Calculated properties

## Cd2ZnS3 (P3m1, trigonal)
DFT-PBE results
calculated band gap: 1.2 eV

## wurtzite GeC (P63mc), +1% biaxial strain in the (0001) plane
B3LYP results
calculated band gap: 3.9 eV

## HfSiC2 (P3m1, trigonal)
HSE06@PBE results
calculated band gap: 1.9 eV

## MgAl2O4 spinel (Fd-3m), at 1.5 GPa
DFT-PBEsol results
calculated band gap: 5.3 eV

## rock-salt BaSe (Fm-3m), at 6 GPa
GW (G0W0 from PBE) results
calculated band gap: 2.8 eV
measured: BaSe (NaCl type, Fm-3m) at ambient pressure: band gap 3.42 eV (single crystal, 2 K, indirect, X conduction band to Gamma valence band)

## Al3NP2 (P3m1)
B3LYP results
calculated band gap: 1.4 eV

## Ir (iridium), 10 GPa
DFT-PBE results
calculated band gap: 0.0 eV
measured: Ir (fcc, Fm-3m) at ambient pressure: band gap 0 eV (a metal, no gap)

## ordered Ga0.5Al0.5Sb (P3m1, trigonal)
PBE+D3(BJ) results
calculated band gap: 0.2 eV

## D022 VAl3 (I4/mmm), +4.5% uniaxial strain along [110], other dimensions held
DFT-PBE results
calculated band gap: 0.0 eV

## MgZnO2 (P-6m2), -2% uniaxial strain along [1-100]
mBJ results
calculated band gap: 3.3 eV
measured: Mg0.5Zn0.5O (alloy): band gap 4.5 eV (film, metastable solid solution)

## ScTaO4 (scandium orthotantalate) (I-4m2, tetragonal), same cell size and shape as YTaO4
DFT-PBE results
calculated band gap: 2.7 eV

## NiCoSi2 (P4/mmm, tetragonal)
WC results
calculated band gap: 0.0 eV

## ScGaN2 (P3m1), on the lattice of ScInN2
GW (G0W0 from PBE) results
calculated band gap: 2.0 eV

## ordered RuGe0.25Si0.75 (R3, rhombohedral), same cell size and shape as Co4GeSi3
DFT (LDA) results
remark: doubtful: the gap is so narrow that the bands may be crossed or inverted
calculated band gap: 0.1 eV

## α-alane (aluminum trihydride), 5 GPa
GW (G0W0 from PBE) results
calculated band gap: 4.7 eV
measured: AlH3 (R-3c) at ambient pressure: optical gap 3.72 eV (powder, UV-vis diffuse reflectance absorption edge)

## wurtzite magnesium selenide (P6_3mc, hexagonal), 6 GPa
GW (G0W0 from PBE) results
calculated band gap: 4.5 eV
measured: MgSe (zinc blende, F-43m) at ambient pressure: band gap 4.05 eV (300 K)

## fluorite-type PtAl2 (Fm-3m), +1.5% biaxial strain in the (110) plane
DFT-PBEsol results
calculated band gap: 0.0 eV
measured: unstrained PtAl2 (Fm-3m): band gap 0 eV (a metal, no gap)

## rock-salt columbium carbide (Fm-3m, cubic), under biaxial strain of +1.6% in the (111) plane, other dimensions fixed
AM05 results
calculated band gap: 0.0 eV
measured: unstrained NbC (Fm-3m): band gap 0 eV (a metal, no gap)

## rock-salt strontium monoselenide (Fm-3m, cubic), uniaxial [001] strain of +0.75%
DFT-PBE results
calculated band gap: 2.6 eV
measured: unstrained SrSe (NaCl type, Fm-3m): band gap 3.81 eV (single crystal, 2 K, indirect, X conduction band to Gamma valence band)

## wurtzite ZnS (P63mc), +2% biaxial strain in the (0001) plane
hybrid DFT (HSE06) results
calculated band gap: 3.4 eV
measured: unstrained ZnS (2H, P63mc): band gap 3.91 eV (2 K, gap at Gamma)

## rock-salt sodium bromide
HSE06@PBE results
calculated band gap: 5.3 eV
measured: band gap 7.5 eV (NaCl structure, approximate value)

## SrAlSiH (P3m1, trigonal), (0001)-plane biaxial strain: -1.5%
DFT-PBE results
calculated band gap: 0.8 eV
measured: unstrained SrAlSiH (P3m1): band gap 0.63 eV (powder, optical absorption)

## ZnTe (zinc telluride), (110)-plane biaxial strain: -1.5%
RPBE results
calculated band gap: 1.5 eV
measured: unstrained ZnTe (zincblende, F-43m): band gap 2.3 eV

## ordered Sn0.5Si0.5O2 (I-4, tetragonal), uniaxial [001] strain of -1.2%
HSE06@PBE results
calculated band gap: 5.1 eV